Computed values

Q: What does WC give for LaYTi2O6 [P3m1, trigonal] (cell parameters taken from LaYSc2O6)?
A: The largest local magnetic moment (spin contribution) is 0.954 Bohr magnetons.

Task: estimate the HSE06@PBE result for ZrSi5N8 [I-4, tetragonal].
Answer: theoretical E_g (direct) 4.926 eV

Task: estimate the PBEsol result for BaCaW2O8 [I-4, tetragonal] (P = 15 GPa).
Answer: average volume per atom 12.6 Å³/atom

Task: estimate the PBEsol result for PbCaTi2O6 [Pmm2, orthorhombic] (remark: doubtful).
Answer: direction-averaged hole mass m_h (harmonic mean) 1.385 m_e

Q: What does PBE give for Sc2InAlO6 [Cm, monoclinic] (remark: doubtful: it includes the strain energy of another functional's geometry)?
A: The formation energy is -2.83 eV per atom.

Q: What does HSEsol give for Pb2SnTiO6 [R3m, rhombohedral]?
A: The theoretical E_g (direct) is 4.287 eV.

Q: What does PBEsol give for Zr2InSe3 [P-3m1, trigonal] (remark: doubtful: it includes the strain energy of another functional's geometry)?
A: The formation energy is -1.03 eV per atom.

Task: estimate the PBE result for half-Heusler NbFeSb.
Answer: min. optical phonon freq. at Γ (imag. as negative) 201.2 cm-1

Q: What does PBE+D3 give for Si2CO6 [C2, monoclinic] (remark: doubtful: it includes the strain energy of another functional's geometry)?
A: The formation energy is -2.16 eV per atom.

Q: What does LDA give for Mo4S5Se3 [P3m1, trigonal] (+1% biaxial strain parallel to (0001)) (remark: doubtful: the gap is so narrow that the bands may be inverted)?
A: The direction-averaged hole mass m_h (harmonic mean) is 0.863 m_e.

Task: estimate the PBEsol result for Na3LiNb4O12 [C2, monoclinic] (+0.75% biaxial strain parallel to (001)).
Answer: conduction-band effective mass 3.72 m_e

Task: estimate the PBE result for Fe2CoPdNi4 [C2/m] (+1.5% uniaxial strain along [010], other dimensions held).
Answer: electronic density of states near the Fermi level (within about 0.2 eV) 0.774 states/eV per atom, spin polarization near the Fermi level -60.23 %, largest local magnetic moment (spin contribution) 2.923 Bohr magnetons, ΔE vs. the undeformed cell 1.979 meV per atom and stress along the uniaxial loading direction (positive for tension) 3.803 GPa

Q: What does PBEsol give for Sr2TiPbO6 [P4/mmm, tetragonal]?
A: The formation energy is -2.44 eV per atom.

Q: What does PW91 give for a 2D sheet of MgCdCl4 (cell parameters taken from MgZnCl4)?
A: The ionization energy is 7.87 eV.

Q: What does revTPSS give for ZnGeAl [P4mm, tetragonal]?
A: The electronic density of states near the Fermi level (within about 0.2 eV) is 0.378 states/eV per atom and the average v_F is 10.19 10⁵ m/s.

Task: estimate the PBEsol result for Zr2SiGe [Pmn2_1, orthorhombic] (-1% biaxial strain parallel to (001)).
Answer: electronic density of states near the Fermi level (within about 0.2 eV) 0.253 states/eV per atom, ΔE vs. the undeformed cell 3.500 meV per atom and half-trace of the in-plane stress tensor (compression negative) -3.187 GPa

Task: estimate the PBE result for ZrS2 [P4_2/nmc, tetragonal] (remark: without LO-TO splitting).
Answer: highest phonon wavenumber at q = 0 (without LO–TO splitting) 361 cm-1
Experimentally, ZrS2 (P-3m1) has a highest zone-centre phonon of 335 cm⁻¹ (Raman at room temperature).

Q: What does PET-OMat-S (machine-learned potential) give for rhombohedral PbZrO3 [R3m, rhombohedral]?
A: The average volume per atom is 15.0 Å³/atom.
Experiment gives PbZrO3 (Pbam) a volume of 14.25 Å³/atom (300 K, diffraction).

Q: What does LDA give for a 2D sheet of WSnS4?
A: The electronic density of states near the Fermi level (within about 0.2 eV) is 0.357 states/eV per atom.

Task: estimate the PBEsol result for wolframite-type FeWO4 (+2% uniaxial deformation along [001], cell otherwise fixed).
Answer: nearest-neighbor distance averaged over all atoms 1.903 Å, minimum distance from W to its nearest neighbors 1.826 Å and first-shell W bond distance (max.) 2.108 Å

Task: estimate the PBEsol result for InGaSb2 [P3m1, trigonal] (remark: doubtful).
Answer: stiffness matrix element C44 19.67 GPa, ν_VRH 0.275, Vickers hardness H_V from an empirical formula 3.684 GPa, isotropic aggregate V_P 3.735 km s⁻¹, isotropic aggregate V_S 2.082 km s⁻¹ and Θ_D (elastic) 218.4 K

Q: What does HSE06@PBE give for WMo3Se2Te6 [P3m1] (-0.75% uniaxial strain along [0001])?
A: The theoretical E_g (direct) is 1.340 eV.

Q: What does HSE06@PBE give for WMo3Te8 [Pmm2, orthorhombic] (+1% biaxial strain parallel to (010))?
A: The theoretical energy gap is 1.10 eV.

Q: What does LDA give for NaBiTi2O6 [C2/m, monoclinic] (remark: doubtful: it includes the strain energy of another functional's geometry)?
A: The formation energy is -2.65 eV per atom.

Task: estimate the PBE result for Ge2SbAuTe5 [P3m1, trigonal].
Answer: electronic density of states near the Fermi level (within about 0.2 eV) 0.580 states/eV per atom

Task: estimate the PET-MAD-S 1.6+D3(BJ) (machine-learned potential) result for MgZn5S6 [Cm] (+3% uniaxial strain along [001]).
Answer: ΔE vs. the undeformed cell 4.096 meV per atom and stress along the uniaxial loading direction (positive for tension) 2.261 GPa

Q: What does r2SCAN give for SiSe2 [P4_2/mnm, tetragonal]?
A: The average volume per atom is 22.1 Å³/atom.
Experiment gives SiSe2 (Ibam) a volume of 28.28 Å³/atom (diffraction).

Task: estimate the PBE0@PBE result for Al4Te2SeS [P3m1].
Answer: theoretical energy gap 2.21 eV

Q: What does LDA give for KNbCl6 [F-43m] (remark: without LO-TO splitting)?
A: The highest phonon wavenumber at q = 0 (without LO–TO splitting) is 380 cm-1.

Task: estimate the r2SCAN+D3(BJ) result for PF5 [P6_3/mmc, hexagonal] (remark: doubtful).
Answer: direction-averaged hole mass m_h (harmonic mean) 7.991 m_e

Task: estimate the PET-OMAD-S (machine-learned potential) result for In4Ga2P5As [Pm, monoclinic] (+2% biaxial strain parallel to (100)).
Answer: average volume per atom 24.4 Å³/atom

Q: What does revPBE give for PdAu [R-3m, rhombohedral] (+1.2% biaxial strain parallel to (10-10))?
A: The theoretical energy gap is 0.00 eV.